DFT results

HSE06 hybrid DFT run on L12 NbRu3 [Pm-3m], (311) surface, 7.0 Å film finished: work function Φ = 4.23 eV
DFT (PBEsol) run on monoclinic Co2 Ir3 Ru2 [#12], (100) facet, 8.7 Å thin film finished: work function Φ = 4.97 eV
SOGGA run on CsYCdBr6 [P312], (11-20) surface, 7.2 Å film finished: IP = 6.63 eV
r2SCAN meta-GGA run on tetragonal As2 Cd1 Li2 Zn1 [#115] finished: Hill shear modulus = 39.16 GPa, Young's modulus (Voigt–Reuss–Hill average) = 95.31 GPa, elastic modulus C11 = 110.2 GPa, elastic modulus C12 = 24.68 GPa, elastic modulus C13 = 33.34 GPa, elastic modulus C33 = 101.9 GPa
PET-MAD-S 1.6 (machine-learned potential) run on tetragonal Ag2 Mg3 Rh1 [#123] finished: elastic modulus C44 = 61.49 GPa, isotropic Poisson ratio (VRH) = 0.271, longitudinal sound velocity v_l (polycrystalline) = 4.544 km/s, v_t (polycrystal) = 2.547 km/s, Debye temperature from elastic wave velocities = 330.1 K
TM run on orthorhombic Ga2 Ge1 O5 [#58], Re at the Ga position (ReGa) (6-fold site), on 1 of 8 sublattice sites (remark: doubtful: the moment doesn't fit the electron count, so bands are partly filled on this k-mesh) finished: total spin moment m_s of the cell = 2.329 Bohr magnetons, largest local spin magnetic moment μ_spin = 1.840 Bohr magnetons
TM run on monoclinic S1 Se2 Zn3 [#9], I at the S position (IS), on 1 of 6 sublattice sites (remark: doubtful: it includes the strain energy of another functional's geometry) finished: substitution energy E_sub = 2.52 eV
r2SCAN meta-GGA run on trigonal Ag4 Al1 Cu3 [#156], Cd at the Al position (CdAl), on 1 of 4 sublattice sites finished: D(E) averaged from about 0.4 eV below to about 0.4 eV above E_F = 0.275 states/eV per atom
HSE06 hybrid DFT run on monoclinic Fe7 Ga3 [#12], (100) facet, 12.7 Å thin film finished: calculated band gap = 0.00 eV
SevenNet-l3i5 (machine-learned potential) run on RhTeS2 [R-3m], (11-20) surface, 8.8 Å film finished: specific surface energy = 0.56 J m⁻²
r2SCAN meta-GGA run on Ga2SnBi2 [I4/mmm] finished: D(E) averaged from about 0.4 eV below to about 0.4 eV above E_F = 0.518 states/eV per atom
HSE06 hybrid DFT run on rhombohedral Ga7 Te10 [#155], Cu at the Ga position (CuGa) (site 2 of 3), on 1 of 14 sublattice sites finished: substitution energy E_sub = 0.58 eV
HSE06 hybrid DFT run on tetragonal Ag5 Zr3 [#123], (110) facet, 9.4 Å thin film finished: calculated band gap = 0.00 eV
DFT (PBEsol) run on trigonal Hf3 S4 Se4 Ti1 [#164], neutral O at an interstitial site (Oᵢ), vs. pure elements, 36 atoms/cell (remark: doubtful: it includes the strain energy of another functional's geometry) finished: formation enthalpy = -1.84 eV
r2SCAN meta-GGA run on orthorhombic Cr2 Mn1 O8 Te1 [#65], neutral missing Cr atom (VCr), 24-atom supercell (remark: not the ground state) finished: D(E) averaged from about 0.4 eV below to about 0.4 eV above E_F = 0.199 states/eV per atom, total spin moment m_s of the cell = 12 Bohr magnetons, largest local spin magnetic moment μ_spin = 2.672 Bohr magnetons
PBEsol+D3(BJ) run on In1 S2 Si1 Te1, two-dimensional crystal finished: calculated band gap = 1.49 eV
DFT (PBEsol) run on orthorhombic Sb2 Sr2 Zn1 [#36], (100) facet, 4.6 Å thin film finished: specific surface energy = 0.68 J m⁻²
r2SCAN meta-GGA run on CuSbTe [Pnma] finished: bulk modulus K = 51 GPa
HSE06 hybrid DFT run on hexagonal Ag1 As2 Au1 Ca2 [#187], (112̄0) facet, 6.6 Å thin film finished: IP = 4.68 eV
HSE06 hybrid DFT run on hexagonal Cu1 Mg3 Si2 Y3 [#189], (101̄0) facet, 12.4 Å thin film finished: calculated band gap = 0.00 eV
r2SCAN+rVV10 run on tetragonal Cu4 Ni4 Rh1 [#139] finished: formation energy = 0.07 eV/atom
r2SCAN+D3(BJ)-ATM run on cubic Be1 Cd3 S4 [#215], P at the S position (PS), on 1 of 16 sublattice sites (remark: doubtful: it includes the strain energy of another functional's geometry) finished: substitution energy E_sub = 2.83 eV
r2SCAN+D3(BJ)+SOC run on tetragonal Na1 Po1 Se2 [#141], (101) facet, 16.0 Å thin film finished: calculated band gap = 0.00 eV
r2SCAN+D3(BJ)-ATM run on ramsdellite titanium dioxide [#62] finished: calculated widest DOS gap near the Fermi level E_F = 2.980 eV, calculated occupied-unoccupied gap = 2.980 eV [experiment: TiO2 (anatase, I41/amd): band gap 3.2 eV]
DFT-LDA run on 1T-tantalum disulfide, I at the S position (IS), x_I = 25% finished: D(E) averaged from about 0.4 eV below to about 0.4 eV above E_F = 0.485 states/eV per atom
DFT (PBEsol) run on La2Rh2Pd, (100) film, about 9 Å thick (on the ordered crystal's own axes), with Pr for the outermost La finished: magnetic moment = 0.39 μ_B/atom
SevenNet-0 (machine-learned potential) run on rhombohedral Co1 Rh2 S3 Se1 [#166] (remark: doubtful: the cell and its end members may not have kept one structure) finished: alloy formation enthalpy from the Fd3̄m parent compounds CoRh₂S₄ and CoRh₂Se₄ = 7.492 meV atom⁻¹
PET-OMat-S (machine-learned potential) run on Pt3NiAl5 [P3m1] finished: bulk modulus K = 129 GPa
DFT (PBEsol) run on cubic Li3 Tl1 [#225], neutral missing Li atom (VLi) (next to 8 Li), 32-atom supercell finished: D(E) averaged from about 0.4 eV below to about 0.4 eV above E_F = 0.386 states/eV per atom
MACE-MPA-0 (machine-learned potential) run on tetragonal Ag1 Au1 In1 [#107] finished: formation energy = -0.12 eV/atom
SOGGA run on orthorhombic Al1 N8 Sc7 [#47], C at the N position (CN) (site 1 of 4), on 1 of 16 sublattice sites finished: substitution energy E_sub = 4.09 eV
TPSS run on low quartz (silica), Re at the Si position (ReSi), on 1 of 9 sublattice sites (remark: doubtful) finished: calculated widest DOS gap near the Fermi level E_F = 2.512 eV [experiment: undoped SiO2 (quartz, P3121): band gap 9.0 eV (approximate)]